{"formula": "Te-I", "case": "(0001) facet, thickness t = 11.9 Å", "xc": "PBE", "E_vac − EF [eV]": 5.37, "experiment": "Te (P3121): work function 4.72 eV"}
{"formula": "Al2 N1 P1", "sg": "P3m1", "case": "germanium incorporated on the phosphorus sublattice (GeP), site fraction 1/9", "xc": "PBEsol", "remark": "doubtful", "total spin moment ms of the cell [μ_B]": 0.258, "maximum local spin moment [μ_B]": 0.051}
{"formula": "Co2 Pd1", "sg": "P63/mmc", "xc": "MEAM (force field)", "volume per atom [Å³ per atom]": 13.0}
{"formula": "In1 O4 Sc1 Zn1", "sg": "R3m", "xc": "SevenNet-0 (machine-learned potential)", "VRH shear modulus G [GPa]": 48.39, "isotropic Young's modulus in the Voigt–Reuss–Hill (VRH) scheme [GPa]": 130.8, "C11 [GPa]": 235.5, "C12 [GPa]": 148.2, "C13 [GPa]": 91.92, "C33 [GPa]": 202.3}
{"formula": "Ni2 Pd1 Pt1", "sg": "Pmmm", "case": "(110) facet, thickness t = 8.7 Å", "xc": "PBEsol", "remark": "doubtful: it includes the strain energy of another functional's geometry", "γ_surf [J/m²]": 1.95}
{"formula": "In3 Sn2", "sg": "C2/m", "xc": "PET-OMAD-S (machine-learned potential)", "remark": "doubtful: it relaxed to a cell whose proportions differ from the given one's by over 8%", "VRH shear modulus G [GPa]": 6.71, "isotropic Young's modulus in the Voigt–Reuss–Hill (VRH) scheme [GPa]": 19.19}
{"formula": "Mg1 Sb2 Sn1", "sg": "R3m", "case": "neutral copper interstitial (Cu_i), 28-atom host supercell, chemical potentials taken from the elemental phases", "xc": "PBEsol", "formation energy E_f [eV]": -0.11}
{"formula": "TiVMo2S8", "sg": "P-1", "xc": "vdW-DF", "remark": "doubtful: the cell and its end members may not have kept one structure", "E_mix (ref. VMoS4 and TiMoS4, both C2/m) [meV atom⁻¹]": 3.106}
{"formula": "orthorhombic PtSi", "sg": "Pnma", "case": "Zn substituting for Pt, 25% Zn", "xc": "LDA", "D(E) averaged from about 0.4 eV below to about 0.4 eV above EF [states/eV per atom]": 0.300}
{"formula": "Ge1 Si4", "sg": "C2/m", "case": "(001) facet, H-terminated 8.3 Å slab", "xc": "HSE06@PBE", "calculated lowest direct band-gap energy E_dir [eV]": 2.276}
{"formula": "Sc2SeTe2", "sg": "R-3m", "case": "sheet, 1 layer", "xc": "PBE+D3(BJ)", "cleavage energy [J/m²]": 0.49}
{"formula": "S1 Te1 Ti1", "case": "chlorine incorporated on the sulfur sublattice (ClS) in a sheet, at an equibiaxial in-plane strain of +3%, 1 of every 12 replaced", "xc": "PBE", "remark": "doubtful: it includes the strain energy of another functional's geometry", "energy of substitution [eV]": -0.14}
{"formula": "Cr2 Ge1 Se6 Si1", "case": "two-dimensional (2D) nanosheet", "xc": "r2SCAN+rVV10", "maximum local spin moment [μ_B]": 2.970}
{"formula": "Al1 N3 Sc2", "sg": "C2/m", "xc": "PBE", "unit cell dimension a [angstrom]": 16.10, "lattice constant b [angstrom]": 3.101, "c-axis length [angstrom]": 5.407, "interaxial angle β in the conventional cell [°]": 109.2}
{"formula": "Mg1 O2 Zn1", "sg": "R-3m", "case": "neutral zinc-on-magnesium antisite (ZnMg), 28-site supercell", "xc": "HSE06+D3(BJ)", "calculated maximum bandgap in the neighbourhood of the Fermi energy [eV]": 4.086, "calculated highest occupied to lowest unoccupied eigenvalue gap [eV]": 4.086, "experiment": "Mg1 O2 Zn1 (alloy, P63mc): band gap 4.5 eV (film)"}
{"formula": "Ge1 Si1 W1", "case": "film, in (100) orientation,, ~8 Å thick, outermost Ge replaced by V", "xc": "LDA", "magnetic moment [Bohr magnetons per atom]": 0.10}
{"formula": "body-centered cubic Nb", "case": "(311) facet, thickness t = 4.5 Å", "xc": "PBEsol", "nearest-neighbor distance averaged over all atoms [angstrom]": 2.616, "film thickness (nucleus to nucleus) [angstrom]": 3.429, "minimum atomic pair distance r_min [angstrom]": 2.593}
{"formula": "bcc K", "case": "(110) facet, thickness t = 14.8 Å", "xc": "PBEsol", "remark": "doubtful: the k-mesh, or the interpolation on it, may be too coarse", "E_vac − EF [eV]": 2.42, "experiment": "work function 2.39 eV (single crystal, (110) face)"}
{"formula": "PdSb2", "sg": "Pa-3", "case": "(001) surface, 12.9 Å film", "xc": "PBE", "E_vac − EF [eV]": 4.43}
{"formula": "Pd4Si3Ge", "sg": "Pm", "xc": "PBE", "remark": "doubtful: it includes the strain energy of another functional's geometry", "E_form [eV/atom]": -0.50}
{"formula": "Mg2Zn3Te5", "sg": "R3m", "case": "(010) surface, 6.6 Å film", "xc": "r2SCAN+D4", "EA [eV]": 3.29}
{"formula": "Al1 C1 N3 Nb3", "sg": "Pmm2", "case": "boron incorporated on the carbon sublattice (BC), site fraction 1/4", "xc": "r2SCAN", "unit cell dimension a [angstrom]": 3.075, "lattice constant b [angstrom]": 4.374, "c-axis length [angstrom]": 6.233, "⟨dNN⟩ (dopant site, 6-fold coordination) [angstrom]": 2.196, "volumetric strain based on volume per atom [%]": 0.869}
{"formula": "Al5 As3 P2", "sg": "R3m", "case": "(11-20) facet, thickness t = 6.0 Å", "xc": "AM05", "EA [eV]": 4.99}
{"formula": "Co1 Ni2 Si6", "sg": "P-3m1", "case": "(10-10) facet, thickness t = 9.9 Å", "xc": "PBE", "remark": "doubtful", "D(E) averaged from about 0.2 eV below to about 0.2 eV above EF [states/eV per atom]": 0.335}